First-principles data

rev-vdW-DF2 run on HfSi2 [Fm-3m] finished: cell volume per atom = 20.2 A^3/atom; vs measured: HfSi2 (Cmcm): volume 16.23 Å³/atom (diffraction)
PET-MAD-S 1.6+D3(BJ) (machine-learned potential) run on cadmium dichloride [P-3m1] finished: cell volume per atom = 24.7 A^3/atom; vs measured: CdCl2 (R-3m): volume 24.94 Å³/atom (diffraction)
PBEsol run on Ge5SSe4 [R-3m] finished: cell volume per atom = 21.0 A^3/atom
MACE-MPA-0 (machine-learned potential) run on Sc2SSe2 [P-6m2] finished: cell volume per atom = 25.5 A^3/atom
PBE+D3(BJ) run on HfZrSSe3 [P3m1] finished: cell volume per atom = 23.6 A^3/atom
vdW-DF-C09 run on Ca3BiTaO7 [I4mm], at 0.5 GPa finished: cell volume per atom = 15.7 A^3/atom
r2SCAN run on AuGaSi [F-43m] finished: cell volume per atom = 18.2 A^3/atom
GFN1-xTB (tight binding) run on Ti3CN2 [C2/m], -3% biaxial strain in the (001) plane finished: cell volume per atom = 9.1 A^3/atom
EAM (force field) run on PtNi2Al3 [Fmm2] finished: cell volume per atom = 14.5 A^3/atom
MACE-MPA-0 (machine-learned potential) run on MgZn3O4 [P3m1] finished: cell volume per atom = 12.3 A^3/atom
PBEsol run on rutile-type zirconium oxide, -0.75% biaxial strain in the (001) plane finished: cell volume per atom = 12.6 A^3/atom; vs measured: unstrained ZrO2 (P21/c): volume 11.73 Å³/atom (298 K, diffraction)
SevenNet-l3i5 (machine-learned potential) run on NaO3F [P213] finished: cell volume per atom = 14.2 A^3/atom